Computed values

Q: What does HSE06 hybrid DFT give for indium tellurate (P321, no. 150)?
A: The calculated smallest direct gap is 3.20 eV.

Task: estimate the HSE06 hybrid DFT result for Li2Ti4O9 (C2/m).
Answer: calculated smallest direct gap 4.97 eV, ρ 3.13 g/cm^3 and formation energy with respect to competing phases 40 meV atom⁻¹

Task: estimate the HSE06 hybrid DFT result for NbFeCa₂O₆ (P2₁/c, no. 14).
Answer: calculated smallest direct gap 3.59 eV

Q: What does r2SCAN meta-GGA give for YHS (P6̄m2, no. 187)?
A: The calculated smallest direct gap is 2.61 eV.

Task: estimate the HSE06 hybrid DFT result for PbCaBa (Pnma, no. 62).
Answer: calculated smallest direct gap 0.64 eV

Task: estimate the HSE06 hybrid DFT result for IrPSe₄ (P2/m, no. 10).
Answer: calculated smallest direct gap 1.07 eV

Task: estimate the HSE06 hybrid DFT result for Mg3CdS4 (P-43m).
Answer: calculated smallest direct gap 3.79 eV

Task: estimate the r2SCAN meta-GGA result for Sn₄TiO₁₀ (P1̄, no. 2).
Answer: calculated smallest direct gap 2.63 eV

Task: estimate the r2SCANh result for Ba3CdTa2O9 (P-3m1).
Answer: calculated smallest direct gap 5.12 eV, ρ 7.89 g/cm^3 and formation energy with respect to competing phases -53 meV atom⁻¹

Task: estimate the HSE06 hybrid DFT result for Ga₂SiS (P4̄m2, no. 115).
Answer: calculated smallest direct gap 1.09 eV and calculated band gap with SOC 1.03 eV

In the lab, MgGeO3 (Pbca) shows an optical gap of 5.68 eV (polycrystal, 295 K, diffuse reflectance).
Q: What does HSE06 hybrid DFT give for clinoenstatite-type magnesium metagermanate?
A: The calculated smallest direct gap is 4.75 eV.

Task: estimate the HSEsol result for MgCdO2 (Pna21).
Answer: calculated smallest direct gap 2.86 eV, ρ 5.18 g/cm^3 and formation energy with respect to competing phases 86 meV atom⁻¹

Task: estimate the HSE06 hybrid DFT result for HfOS (P213).
Answer: calculated smallest direct gap 4.78 eV and calculated band gap with SOC 3.88 eV

Q: What does HSE06 hybrid DFT give for copper zinc tin sulphide (I4̄, no. 82)?
A: The calculated smallest direct gap is 1.31 eV and the calculated band gap with SOC is 1.31 eV.

Q: What does HSE06 hybrid DFT give for ZrSr₇N₆ (Pbcn, no. 60)?
A: The calculated smallest direct gap is 1.95 eV.

Task: estimate the HSE06 hybrid DFT result for pyrochlore yttrium digermanate.
Answer: calculated smallest direct gap 5.39 eV, calculated band gap with SOC 5.28 eV, ρ 5.97 g/cm^3 and formation energy with respect to competing phases 11 meV atom⁻¹

Q: What does r2SCAN0 give for Ca₃Tl₄O₉ (Cm, no. 8)?
A: The calculated smallest direct gap is 3.22 eV, the ρ is 8.20 g/cm^3 and the formation energy with respect to competing phases is 1 meV atom⁻¹.

When HfO2 (P21/c) is measured, the smallest direct gap is 5.61 eV (monoclinic, powder, 300 K, diffuse reflectance), the band gap is 5.8 eV (monoclinic) and the density is 10.108 g/cm³ (monoclinic, baddeleyite type, 298 K, X-ray density).
Q: What does r2SCANh give for monoclinic hafnium(IV) oxide (P2₁/c, no. 14)?
A: The calculated smallest direct gap is 5.57 eV, the calculated band gap with SOC is 5.49 eV, the ρ is 10.14 g/cm^3 and the formation energy with respect to competing phases is -395 meV atom⁻¹.

Task: estimate the HSE06 hybrid DFT result for TaFeMn₂O₆ (R3, no. 146).
Answer: calculated smallest direct gap 2.61 eV and calculated band gap with SOC 2.57 eV

Task: estimate the HSE06 hybrid DFT result for monoclinic MoY₂O₆.
Answer: calculated smallest direct gap 3.44 eV

Q: What does HSE06 hybrid DFT give for LaYO₄ (Cm, no. 8)?
A: The calculated smallest direct gap is 5.59 eV and the calculated band gap with SOC is 5.51 eV.

Q: What does HSE06 hybrid DFT give for Al₄CdAs₄Se (R3m, no. 160)?
A: The calculated smallest direct gap is 2.34 eV, the calculated band gap with SOC is 2.13 eV, the ρ is 4.16 g/cm^3 and the formation energy with respect to competing phases is 13 meV atom⁻¹.

Q: What does HSE06 hybrid DFT give for Ag₃YSe₃ (P3̄1m, no. 162)?
A: The calculated smallest direct gap is 1.56 eV, the calculated band gap with SOC is 1.44 eV, the ρ is 6.44 g/cm^3 and the formation energy with respect to competing phases is 20 meV atom⁻¹.

Task: estimate the HSE06 hybrid DFT result for As₂OS₂ (P1̄, no. 2).
Answer: calculated smallest direct gap 2.13 eV